AlMnF5 (Immm, no. 71)
functional: r2SCAN+rVV10
volume: 12.0 Å³ per atom
measured: AlMnF5 (Cmcm): volume = 12.03 Å³/atom (diffraction)

Ga4NP2Sb (R3m, no. 160)
functional: r2SCAN
electronic density of states near the Fermi level (within about 0.2 eV): 0.117 states/eV per atom

Pb3SSe2 (C2/c, no. 15)
functional: HSE06
calculated bandgap: 0.82 eV

AlAsSiSe (P3m1, no. 156), uniaxially strained by +2% along [11-20]
functional: optB88-vdW
volume: 24.7 Å³ per atom

RuLaGe3 (I4mm, no. 107)
functional: PET-OMat-S (machine-learned potential)
volume: 20.4 Å³ per atom

Be6S5O (P31m, no. 157), under biaxial strain of +0.8% in the (0001) plane
functional: r2SCAN
lowest ω_opt(Γ) (< 0 if imaginary): 182.8 1/cm
direction-averaged optical dielectric constant: 4.854
polarization-averaged long-wavelength refractive index: 2.203
birefringence (n_e − n_o): 0.016

K2SCl4 (I4/mmm, no. 139)
functional: PBEsol
lowest ω_opt(Γ) (< 0 if imaginary): 50.33 1/cm
direction-averaged optical dielectric constant: 3.098
polarization-averaged long-wavelength refractive index: 1.760
birefringence (n_e − n_o): -0.354

MnSr2O3 (Immm, no. 71), uniaxially strained by -1% along [010]
functional: HSE06
remark: doubtful: the k-mesh, or the interpolation on it, may be too coarse
total magnetic moment per atom: 0.61 μB per atom

Cu2PtMg3 (P4/mmm, no. 123)
functional: PBEsol
E_f: -0.31 eV/atom

AgNi2Cr (P4/mmm, no. 123)
functional: LDA
volume: 11.7 Å³ per atom

CdMgGe2P3As (P1, no. 1), uniaxially strained by +1.5% along [010]
functional: B1WC
calculated lowest direct bandgap: 1.840 eV

Co5Si (Cmmm, no. 65)
functional: PBEsol
bulk modulus K: 232 GPa

Sn4Au2Pd (R-3m, no. 166), uniaxially strained by +3% along [0001]
functional: PBEsol
lowest ω_opt(Γ) (< 0 if imaginary): 27.78 1/cm

IrPt (R-3m)
functional: PBEsol
volume: 14.5 Å³ per atom

Al2PSb (Pmc21, no. 26)
functional: r2SCAN
remark: doubtful
static relative permittivity: 10.9

SnAg2BeTe3Se (P1, no. 1)
functional: SOGGA
excess enthalpy over a mechanical mixture of I-4 BeAg2SnSe4 and I-4 BeAg2SnTe4: 5.995 meV atom⁻¹